Computed values

According to GGA-PBEsol, hexagonal CsVCl₃ (cesium trichlorovanadate(II)) in P6₃/mmc ((0001)-plane biaxial strain: +1.5%) (remark: doubtful: the run may have ended in a false, metastable or unconverged electronic or spin state) has a net magnetic moment of 0.5 μB per atom.
At the GGA-PBEsol level, hexagonal Zr₄CdC₂As in P-6m2 shows a density of states within about 0.2 eV of the Fermi level of 0.669 states/eV per atom.
According to GGA-PBEsol, monoclinic Ba₂SiSe₂S₂ in P2₁/m (remark: doubtful) has a hole mass (harmonic mean over directions) of 0.440 m_e.
According to TPSSh, monoclinic InSH in Pm (+1% axial strain in the [001] direction) has a calculated band gap of 2.4 eV.
According to r²SCAN, tetragonal intermetallic TaNbWMo in P4mm has a density of states within about 0.4 eV of the Fermi level of 0.725 states/eV per atom.
According to HSE, cubic rhodium gold germanide Rh₂AuGe in Fm-3m (remark: without LO-TO splitting) has a highest zone-center phonon frequency of 193 cm⁻¹.
According to GGA-PBEsol, SrGaBi2 in P4/mmm has a volume of 29 Å³ per atom.
According to MS2, Ru (elemental ruthenium) has a volume of 13 Å³ per atom. Measurements on it find a volume of 13.57 Å³/atom (diffraction).
According to r²SCAN, monoclinic intermetallic FePt₂Ni₄ in C2/m has a formation energy of -0.1 eV per atom.
According to PBEsol+D3(BJ), wurtzite cadmium(II) sulfide in P6₃mc (-0.5% axial strain in the [1-100] direction) has a mean electron effective mass of 0.11 electron masses. Experimentally, unstrained CdS (wurtzite, P63mc) has an electron mass of 0.21 m_e (300 K).
At the SCAN level, hexagonal intermetallic LiYbSn in P-6m2 shows a density of states within about 0.2 eV of the Fermi level of 0.393 states/eV per atom.
According to LDA, tetragonal strontium lithium selenide SrLi₂Se₂ in I4₁/amd (remark: doubtful: it includes the strain energy of another functional's geometry) has a formation energy of -1.4 eV per atom.